Simulation summary

Calculations on the Zn2STe (11-20) surface [R3m, #160] (4.0 Å thick) with PBEsol yield an ionization energy of 5.73 eV. Calculations on a free-standing 2D crystal of 3R-WS2 [R3m, #160] (4-layer slab) with LDA+SOC (remark: doubtful) yield an ionization energy of 5.14 eV. In experiments on WS2 (R3m), the ionisation energy is 5.74 eV (film, 1 layer). With PBE+D3(BJ), we obtain for the (11-20) surface of CdHgBe2S4 [P3m1] (7.5 Å film) an ionization energy of 5.65 eV. Calculations on the LaLuO3 (11-20) surface [P3m1, #156] (3.8 Å thick) with PBE yield an ionization energy of 4.57 eV.